Simulation summary

SnMo2O8 in C2, temperature: 300 / r2SCAN+rVV10 / lattice thermal conductivity in its best direction at 300 K by the Boltzmann equation in r2SCAN: 7.73 W/(m K) / mean lattice thermal conductivity with one isotope of each element at 300 K by the Boltzmann equation in r2SCAN: 5.41 W/(m K) / share of the heat-carrying phonons' scattering that is by four-phonon collisions at 300 K by the Boltzmann equation in r2SCAN: 14.0 % / free path beyond which half of the heat is carried at 300 K by the Boltzmann equation in r2SCAN: 8.6 nm / lattice thermal conductivity along a at 300 K by the Boltzmann equation in r2SCAN: 7.73 W/(m K) / lattice thermal conductivity along b at 300 K by the Boltzmann equation in r2SCAN: 7.25 W/(m K)
Mg4ZrN4 in P-1 / r²SCAN / lattice thermal conductivity in its best direction at 300 K by the Boltzmann equation in r2SCAN: 7.83 W/(m K)
wurtzite AlN, temperature: 300 / r²SCAN / lattice thermal conductivity in its best direction at 300 K by the Boltzmann equation in r2SCAN: 349.44 W/(m K) / mean lattice thermal conductivity with one isotope of each element at 300 K by the Boltzmann equation in r2SCAN: 337.16 W/(m K) / share of the heat-carrying phonons' scattering that is by four-phonon collisions at 300 K by the Boltzmann equation in r2SCAN: 2.1 % / free path beyond which half of the heat is carried at 300 K by the Boltzmann equation in r2SCAN: 274.1 nm / lattice thermal conductivity along a at 300 K by the Boltzmann equation in r2SCAN: 349.44 W/(m K) / lattice thermal conductivity along b at 300 K by the Boltzmann equation in r2SCAN: 349.44 W/(m K) [measured: thermal conductivity 2.5 W/(cm K), or 250 W/(m K) (wurtzite, single crystal, 300 K)]
ZnBeO2 in I-42d, temperature: 300 / r²SCAN / lattice thermal conductivity in its best direction at 300 K by the Boltzmann equation in r2SCAN: 28.29 W/(m K) / mean lattice thermal conductivity with one isotope of each element at 300 K by the Boltzmann equation in r2SCAN: 28.24 W/(m K) / share of the heat-carrying phonons' scattering that is by four-phonon collisions at 300 K by the Boltzmann equation in r2SCAN: 4.1 % / free path beyond which half of the heat is carried at 300 K by the Boltzmann equation in r2SCAN: 156.7 nm / lattice thermal conductivity along a at 300 K by the Boltzmann equation in r2SCAN: 28.29 W/(m K) / lattice thermal conductivity along b at 300 K by the Boltzmann equation in r2SCAN: 28.29 W/(m K)
ThSnNSeI in Pmmn, temperature: 300 / r2SCAN+rVV10 / lattice thermal conductivity in its best direction at 300 K by the Boltzmann equation in r2SCAN: 5.02 W/(m K) / mean lattice thermal conductivity with one isotope of each element at 300 K by the Boltzmann equation in r2SCAN: 3.35 W/(m K) / share of the heat-carrying phonons' scattering that is by four-phonon collisions at 300 K by the Boltzmann equation in r2SCAN: 14.2 % / free path beyond which half of the heat is carried at 300 K by the Boltzmann equation in r2SCAN: 8.9 nm / lattice thermal conductivity along a at 300 K by the Boltzmann equation in r2SCAN: 5.02 W/(m K) / lattice thermal conductivity along b at 300 K by the Boltzmann equation in r2SCAN: 4.70 W/(m K)
KBeP in Pnma, temperature: 300 / r2SCAN+rVV10 / lattice thermal conductivity in its best direction at 300 K by the Boltzmann equation in r2SCAN: 9.34 W/(m K) / mean lattice thermal conductivity with one isotope of each element at 300 K by the Boltzmann equation in r2SCAN: 4.06 W/(m K) / share of the heat-carrying phonons' scattering that is by four-phonon collisions at 300 K by the Boltzmann equation in r2SCAN: 22.0 % / free path beyond which half of the heat is carried at 300 K by the Boltzmann equation in r2SCAN: 7.8 nm / lattice thermal conductivity along a at 300 K by the Boltzmann equation in r2SCAN: 1.35 W/(m K) / lattice thermal conductivity along b at 300 K by the Boltzmann equation in r2SCAN: 9.34 W/(m K)
BaGeTeO6 in P312 / r²SCAN / lattice thermal conductivity in its best direction at 300 K by the Boltzmann equation in r2SCAN: 10.10 W/(m K)
Pb2MgWO6 in Pnma, temperature: 300 / r²SCAN / lattice thermal conductivity in its best direction at 300 K by the Boltzmann equation in r2SCAN: 1.48 W/(m K) / mean lattice thermal conductivity with one isotope of each element at 300 K by the Boltzmann equation in r2SCAN: 1.18 W/(m K) / share of the heat-carrying phonons' scattering that is by four-phonon collisions at 300 K by the Boltzmann equation in r2SCAN: 14.0 % / free path beyond which half of the heat is carried at 300 K by the Boltzmann equation in r2SCAN: 6.5 nm / lattice thermal conductivity along a at 300 K by the Boltzmann equation in r2SCAN: 0.89 W/(m K) / lattice thermal conductivity along b at 300 K by the Boltzmann equation in r2SCAN: 1.48 W/(m K)
calcite-type AlBO3 in R-3c, temperature: 300 / r²SCAN / lattice thermal conductivity in its best direction at 300 K by the Boltzmann equation in r2SCAN: 45.21 W/(m K) / mean lattice thermal conductivity with one isotope of each element at 300 K by the Boltzmann equation in r2SCAN: 44.95 W/(m K) / share of the heat-carrying phonons' scattering that is by four-phonon collisions at 300 K by the Boltzmann equation in r2SCAN: 3.0 % / free path beyond which half of the heat is carried at 300 K by the Boltzmann equation in r2SCAN: 36.6 nm / lattice thermal conductivity along a at 300 K by the Boltzmann equation in r2SCAN: 45.21 W/(m K) / lattice thermal conductivity along b at 300 K by the Boltzmann equation in r2SCAN: 45.21 W/(m K)
Pt7I8Br6 in Cmce, temperature: 300 / r2SCAN+rVV10 (remark: without scattering by electrons) / lattice thermal conductivity in its best direction at 300 K by the Boltzmann equation in r2SCAN: 0.60 W/(m K) / mean lattice thermal conductivity with one isotope of each element at 300 K by the Boltzmann equation in r2SCAN: 0.46 W/(m K) / lattice thermal conductivity along a at 300 K by the Boltzmann equation in r2SCAN: 0.60 W/(m K) / lattice thermal conductivity along b at 300 K by the Boltzmann equation in r2SCAN: 0.32 W/(m K) / lattice thermal conductivity along c at 300 K by the Boltzmann equation in r2SCAN: 0.46 W/(m K)
BiTeI in F-43m, temperature: 300 / r2SCAN+rVV10 / lattice thermal conductivity in its best direction at 300 K by the Boltzmann equation in r2SCAN: 0.83 W/(m K) / mean lattice thermal conductivity with one isotope of each element at 300 K by the Boltzmann equation in r2SCAN: 0.84 W/(m K) / share of the heat-carrying phonons' scattering that is by four-phonon collisions at 300 K by the Boltzmann equation in r2SCAN: 11.0 % / free path beyond which half of the heat is carried at 300 K by the Boltzmann equation in r2SCAN: 72.1 nm / lattice thermal conductivity along a at 300 K by the Boltzmann equation in r2SCAN: 0.83 W/(m K) / lattice thermal conductivity along b at 300 K by the Boltzmann equation in r2SCAN: 0.83 W/(m K) [measured: BiTeI (P3m1): thermal conductivity 0.86 W/(m K) (in the basal plane, 295 K, less the electrons' part)]
RbTlIn2Se4 in I422, temperature: 300 / r2SCAN+rVV10 / lattice thermal conductivity in its best direction at 300 K by the Boltzmann equation in r2SCAN: 1.12 W/(m K) / mean lattice thermal conductivity with one isotope of each element at 300 K by the Boltzmann equation in r2SCAN: 0.58 W/(m K) / share of the heat-carrying phonons' scattering that is by four-phonon collisions at 300 K by the Boltzmann equation in r2SCAN: 32.0 % / free path beyond which half of the heat is carried at 300 K by the Boltzmann equation in r2SCAN: 2.4 nm / lattice thermal conductivity along a at 300 K by the Boltzmann equation in r2SCAN: 0.31 W/(m K) / lattice thermal conductivity along b at 300 K by the Boltzmann equation in r2SCAN: 0.31 W/(m K)
Ru3IrHgSb9Te3 in R3, temperature: 300 / r²SCAN / lattice thermal conductivity in its best direction at 300 K by the Boltzmann equation in r2SCAN: 5.70 W/(m K) / mean lattice thermal conductivity with one isotope of each element at 300 K by the Boltzmann equation in r2SCAN: 5.65 W/(m K) / share of the heat-carrying phonons' scattering that is by four-phonon collisions at 300 K by the Boltzmann equation in r2SCAN: 7.3 % / free path beyond which half of the heat is carried at 300 K by the Boltzmann equation in r2SCAN: 95.8 nm / lattice thermal conductivity along a at 300 K by the Boltzmann equation in r2SCAN: 5.46 W/(m K) / lattice thermal conductivity along b at 300 K by the Boltzmann equation in r2SCAN: 5.46 W/(m K)
BeGeN2 in P-4m2, temperature: 300 / r²SCAN / lattice thermal conductivity in its best direction at 300 K by the Boltzmann equation in r2SCAN: 140.61 W/(m K) / mean lattice thermal conductivity with one isotope of each element at 300 K by the Boltzmann equation in r2SCAN: 160.64 W/(m K) / share of the heat-carrying phonons' scattering that is by four-phonon collisions at 300 K by the Boltzmann equation in r2SCAN: 2.0 % / free path beyond which half of the heat is carried at 300 K by the Boltzmann equation in r2SCAN: 140.9 nm / lattice thermal conductivity along a at 300 K by the Boltzmann equation in r2SCAN: 140.61 W/(m K) / lattice thermal conductivity along b at 300 K by the Boltzmann equation in r2SCAN: 140.61 W/(m K)
NdTiTaO6 in Pna21, temperature: 300 / r²SCAN / lattice thermal conductivity in its best direction at 300 K by the Boltzmann equation in r2SCAN: 6.90 W/(m K) / mean lattice thermal conductivity with one isotope of each element at 300 K by the Boltzmann equation in r2SCAN: 5.08 W/(m K) / share of the heat-carrying phonons' scattering that is by four-phonon collisions at 300 K by the Boltzmann equation in r2SCAN: 5.0 % / free path beyond which half of the heat is carried at 300 K by the Boltzmann equation in r2SCAN: 40.4 nm / lattice thermal conductivity along a at 300 K by the Boltzmann equation in r2SCAN: 3.48 W/(m K) / lattice thermal conductivity along b at 300 K by the Boltzmann equation in r2SCAN: 4.65 W/(m K)
ScSbTe3 in C2/c, temperature: 300 / r2SCAN+rVV10 / lattice thermal conductivity in its best direction at 300 K by the Boltzmann equation in r2SCAN: 1.57 W/(m K) / mean lattice thermal conductivity with one isotope of each element at 300 K by the Boltzmann equation in r2SCAN: 1.35 W/(m K) / share of the heat-carrying phonons' scattering that is by four-phonon collisions at 300 K by the Boltzmann equation in r2SCAN: 7.4 % / free path beyond which half of the heat is carried at 300 K by the Boltzmann equation in r2SCAN: 35.6 nm / lattice thermal conductivity along a at 300 K by the Boltzmann equation in r2SCAN: 0.99 W/(m K) / lattice thermal conductivity along b at 300 K by the Boltzmann equation in r2SCAN: 1.47 W/(m K)
LiMoO2 in P-1 / r²SCAN / lattice thermal conductivity in its best direction at 300 K by the Boltzmann equation in r2SCAN: 7.05 W/(m K)
ordered MgSe0.75S0.25 in R3m / r2SCAN+rVV10 / lattice thermal conductivity in its best direction at 300 K by the Boltzmann equation in r2SCAN: 18.15 W/(m K)
Ti2SnO6 in P-31m / r²SCAN / lattice thermal conductivity in its best direction at 300 K by the Boltzmann equation in r2SCAN: 7.98 W/(m K) / rise in the lattice thermal conductivity in r2SCAN at 300 K with one isotope of each element: 0.7 %
CsHgSbTe3 in Pmn21 / r²SCAN / lattice thermal conductivity in its best direction at 300 K by the Boltzmann equation in r2SCAN: 0.27 W/(m K)
ZrTiRu4Sn2 in P4/mmm, temperature: 300 / r2SCAN+rVV10 (remark: without scattering by electrons) / lattice thermal conductivity in its best direction at 300 K by the Boltzmann equation in r2SCAN: 19.00 W/(m K) / mean lattice thermal conductivity with one isotope of each element at 300 K by the Boltzmann equation in r2SCAN: 22.78 W/(m K) / lattice thermal conductivity along a at 300 K by the Boltzmann equation in r2SCAN: 19.00 W/(m K) / lattice thermal conductivity along b at 300 K by the Boltzmann equation in r2SCAN: 19.00 W/(m K) / lattice thermal conductivity along c at 300 K by the Boltzmann equation in r2SCAN: 17.98 W/(m K)
HfAl4C4 in R-3m, temperature: 300 / r²SCAN / lattice thermal conductivity in its best direction at 300 K by the Boltzmann equation in r2SCAN: 24.98 W/(m K) / mean lattice thermal conductivity with one isotope of each element at 300 K by the Boltzmann equation in r2SCAN: 19.66 W/(m K) / share of the heat-carrying phonons' scattering that is by four-phonon collisions at 300 K by the Boltzmann equation in r2SCAN: 4.3 % / free path beyond which half of the heat is carried at 300 K by the Boltzmann equation in r2SCAN: 32.2 nm / lattice thermal conductivity along a at 300 K by the Boltzmann equation in r2SCAN: 24.98 W/(m K) / lattice thermal conductivity along b at 300 K by the Boltzmann equation in r2SCAN: 24.98 W/(m K)
Bi2ZnO6 in P42/mnm, temperature: 300, grain: 50 / r²SCAN (remark: without scattering by electrons) / lattice thermal conductivity in its best direction at 300 K by the Boltzmann equation in r2SCAN: 7.94 W/(m K) / mean lattice thermal conductivity with one isotope of each element at 300 K by the Boltzmann equation in r2SCAN: 7.86 W/(m K) / lattice thermal conductivity along a at 300 K by the Boltzmann equation in r2SCAN: 7.94 W/(m K) / lattice thermal conductivity along b at 300 K by the Boltzmann equation in r2SCAN: 7.94 W/(m K) / lattice thermal conductivity along c at 300 K by the Boltzmann equation in r2SCAN: 7.60 W/(m K)
InBr3 in R-3m, temperature: 300 / r²SCAN / lattice thermal conductivity in its best direction at 300 K by the Boltzmann equation in r2SCAN: 0.86 W/(m K) / mean lattice thermal conductivity with one isotope of each element at 300 K by the Boltzmann equation in r2SCAN: 0.72 W/(m K) / share of the heat-carrying phonons' scattering that is by four-phonon collisions at 300 K by the Boltzmann equation in r2SCAN: 15.4 % / free path beyond which half of the heat is carried at 300 K by the Boltzmann equation in r2SCAN: 49.1 nm / lattice thermal conductivity along a at 300 K by the Boltzmann equation in r2SCAN: 0.86 W/(m K) / lattice thermal conductivity along b at 300 K by the Boltzmann equation in r2SCAN: 0.86 W/(m K)
Mg3N2 in Ia-3, temperature: 300 / r²SCAN / lattice thermal conductivity in its best direction at 300 K by the Boltzmann equation in r2SCAN: 14.47 W/(m K) / mean lattice thermal conductivity with one isotope of each element at 300 K by the Boltzmann equation in r2SCAN: 14.93 W/(m K) / share of the heat-carrying phonons' scattering that is by four-phonon collisions at 300 K by the Boltzmann equation in r2SCAN: 1.7 % / free path beyond which half of the heat is carried at 300 K by the Boltzmann equation in r2SCAN: 68.8 nm / lattice thermal conductivity along a at 300 K by the Boltzmann equation in r2SCAN: 14.47 W/(m K) / lattice thermal conductivity along b at 300 K by the Boltzmann equation in r2SCAN: 14.47 W/(m K)
KTlIn2TeSe3 in P21, temperature: 300 / r2SCAN+rVV10 / lattice thermal conductivity in its best direction at 300 K by the Boltzmann equation in r2SCAN: 0.96 W/(m K) / mean lattice thermal conductivity with one isotope of each element at 300 K by the Boltzmann equation in r2SCAN: 0.55 W/(m K) / share of the heat-carrying phonons' scattering that is by four-phonon collisions at 300 K by the Boltzmann equation in r2SCAN: 26.0 % / free path beyond which half of the heat is carried at 300 K by the Boltzmann equation in r2SCAN: 4.6 nm / lattice thermal conductivity along a at 300 K by the Boltzmann equation in r2SCAN: 0.33 W/(m K) / lattice thermal conductivity along b at 300 K by the Boltzmann equation in r2SCAN: 0.35 W/(m K)
ThH2S in Pmmn / r²SCAN / lattice thermal conductivity in its best direction at 300 K by the Boltzmann equation in r2SCAN: 19.58 W/(m K)
Be2Ge3O8 in C2/m / r²SCAN / lattice thermal conductivity in its best direction at 300 K by the Boltzmann equation in r2SCAN: 53.90 W/(m K)
Au3InO6 in R-3 / r²SCAN / lattice thermal conductivity in its best direction at 300 K by the Boltzmann equation in r2SCAN: 28.57 W/(m K)
SiSeS in I41/a, temperature: 300 / r²SCAN / lattice thermal conductivity in its best direction at 300 K by the Boltzmann equation in r2SCAN: 1.18 W/(m K) / mean lattice thermal conductivity with one isotope of each element at 300 K by the Boltzmann equation in r2SCAN: 0.94 W/(m K) / share of the heat-carrying phonons' scattering that is by four-phonon collisions at 300 K by the Boltzmann equation in r2SCAN: 24.0 % / free path beyond which half of the heat is carried at 300 K by the Boltzmann equation in r2SCAN: 10.1 nm / lattice thermal conductivity along a at 300 K by the Boltzmann equation in r2SCAN: 1.18 W/(m K) / lattice thermal conductivity along b at 300 K by the Boltzmann equation in r2SCAN: 1.18 W/(m K)
K5SnP3 in P21/c, temperature: 300 / r2SCAN+rVV10 / lattice thermal conductivity in its best direction at 300 K by the Boltzmann equation in r2SCAN: 0.73 W/(m K) / mean lattice thermal conductivity with one isotope of each element at 300 K by the Boltzmann equation in r2SCAN: 0.63 W/(m K) / share of the heat-carrying phonons' scattering that is by four-phonon collisions at 300 K by the Boltzmann equation in r2SCAN: 12.4 % / free path beyond which half of the heat is carried at 300 K by the Boltzmann equation in r2SCAN: 13.1 nm / lattice thermal conductivity along a at 300 K by the Boltzmann equation in r2SCAN: 0.71 W/(m K) / lattice thermal conductivity along b at 300 K by the Boltzmann equation in r2SCAN: 0.53 W/(m K)
Cu2ZnSnSe2S2 in Fmm2 / r²SCAN / lattice thermal conductivity in its best direction at 300 K by the Boltzmann equation in r2SCAN: 8.19 W/(m K)